compound  space group  system  theory  remark  result  lab value
tetragonal Fe$_2$B  I4/mcm  -  revPBE  -  spin contribution to the Fe magnetic moment 1.98 Bohr magnetons  ordered moment = 1.9 μB (tetragonal CuAl2-type, for Fe)
Pb2(VO)3(SeO3)5  Pnma  -  PBE+D3  D3 may have made this false  unit-cell edge length a 16.930 Å; unit-cell edge length b 10.815 Å; cell length c 9.069 Å  a = 17.013, b = 10.71, c = 9.059 Å (293 K, diffraction, on the paper's own axes)
HfAu2  I4/mmm  -  PBE+D3  -  unit-cell edge length a 3.533 Å; cell length c 8.719 Å  a = 3.52 Å (MoSi2 type)
orthorhombic Pb$_3$(B$_3$O$_7$)(NO$_3$)  Pnma  single point on the r2SCAN geometry  G0W0@PBE  -  theoretical band gap E$_g$ 5.57 eV  -
cubic barium zinc tungsten oxide Ba$_2$ZnWO$_6$  Fm$\bar{3}$m  -  RPBE  -  unit-cell edge length a 8.288 Å  a = 8.118 Å (diffraction)
L12 TiRh$_3$  -  -  r²SCAN+D3  -  unit-cell edge length a 3.802 Å  a = 3.823 Å (AuCu3 type, alloys with 73 to 80 at.% Rh)
orthorhombic La$_4$FeSb$_2$Se$_{10}$  Pbcm  geometry from r2SCAN plus rVV10 nonlocal correlation  B3LYP  -  theoretical direct band gap 2.07 eV  -
orthorhombic Mg$_{10}$Si$_3$O$_{14}$(OH)$_4$  Pnn2  -  AM05  -  incompressibility 139 GPa  Mg10Si3O14(OH)4 (superhydrous phase B, Pnnm): bulk modulus = 132.2 GPa (300 K, Birch-Murnaghan fit, pressure derivative fixed at 5.8, in situ X-ray diffraction)
triclinic lithium strontium aluminum nitride LiSrAl$_3$N$_4$  P$\bar{1}$  -  PBE  -  cell length c 9.988 Å; interaxial angle alpha 83.64 °  -
galena (PbS)  Fm-3m  -  optB86b-vdW  -  formation energy per atom -0.60 eV per atom  formation enthalpy = -100.4 kJ/mol (298 K)
Mn5Si3-type Zr$_5$Si$_3$  P6$_3$/mcm  -  r²SCAN+D4  -  formation energy per atom -0.88 eV per atom  formation enthalpy = -576 kJ/mol (298 K)
ZnCr2O4  Fd-3m  -  r²SCAN+D3  -  isotropic shear modulus 75.5 GPa; E (polycrystalline average) 202 GPa; polycrystalline Poisson's ratio ν 0.335; single-crystal elastic constant C11 282 GPa; single-crystal elastic constant C12 165 GPa; single-crystal elastic constant C13 165 GPa  -